Computed values

MnK2Cl4Br2 (No. 139)
functional: HISS
CBM effective mass: 0.62 m_0

Cd4Y2Mg (No. 12)
functional: PET-MAD-S 1.6 (machine-learned potential)
shear modulus (VRH average): 24.09 GPa
Hill-averaged Young's modulus: 63.27 GPa
frequency of the highest optical mode at Γ in the computed cell: 248.6 cm-1
Voigt-Reuss-Hill Poisson ratio ν_VRH: 0.313
speed of sound (longitudinal, polycrystalline): 3.710 km/s
speed of sound (shear waves, polycrystal): 1.935 km/s

MgRh2Zn3Si2 (P3m1), As substituting for Si (site 1 of 2), 1 in 8
functional: BEEF-vdW
average DOS within approximately ±0.4 eV of the Fermi level: 0.213 states/eV per atom

BaCdBiF (P4/nmm), (100) surface, 6.9 Å film
functional: PBEsol
surface energy γ: 0.52 J/m2

Sr2Rh3Sn (R-3m), Ba substituting for Sr, 1 in 8
functional: HSE06
substitutional energy: 0.16 eV

ZnAgPdCa (No. 160)
functional: r2SCAN
average DOS within approximately ±0.4 eV of the Fermi level: 0.375 states/eV per atom

SnCu2MgSe4 (No. 31), Zn substitutional on Cu, site fraction 1/8
functional: HSE06
remark: doubtful
computed largest eigenvalue gap in the neighborhood of the Fermi level: 0.925 eV

Zn2HfMg (No. 225)
functional: r2SCAN+SOC
average DOS within approximately ±0.4 eV of the Fermi level: 0.304 states/eV per atom

(001)-oriented ordered Si0.5Sn0.5 surface (No. 199), 7.1 Å film with H-terminated surfaces
functional: PBEsol
E_surf with the bulk solid and H2 molecules as reference states: 0.172 J/m2

FeAsO4 (Pmn21)
functional: PBEsol
remark: not the ground state
largest on-site spin moment: 3.965 μB
measured: FeAsO4 (P21/c): ordered moment = 4.01 μB (for Fe, 4.2 K, time-of-flight neutron powder diffraction)

(110)-oriented CrSnAgSe3 surface (No. 63), 10.8 Å thick layer
functional: HSE06
total magnetic moment per atom: 0.50 Bohr magnetons per atom

(010)-oriented CdSiPAs surface (No. 9), 12.2 Å thick layer
functional: r2SCAN
ionisation energy: 5.49 eV

(100)-oriented PdRhLaSbAs surface (No. 129), 8.9 Å thick layer
functional: HSE06
remark: doubtful: it includes the strain energy of another functional's geometry
surface energy γ: 1.11 J/m2

(110)-oriented Ti3GeC surface (No. 63), 9.1 Å thick layer
functional: r2SCAN
electron work function: 3.49 eV

PtHfS2Se2 (No. 156), As substitutional on Se (next to 3 Pt), site fraction 1/8
functional: optB88-vdW
remark: doubtful: the moment doesn't fit the electron count, so bands are partly filled on this k-mesh
computed energy gap between occupied and unoccupied states: 0.000 eV

(10-11)-oriented alpha-quartz GeO2 surface, 13.8 Å thick layer
functional: AM05
electron affinity: 6.70 eV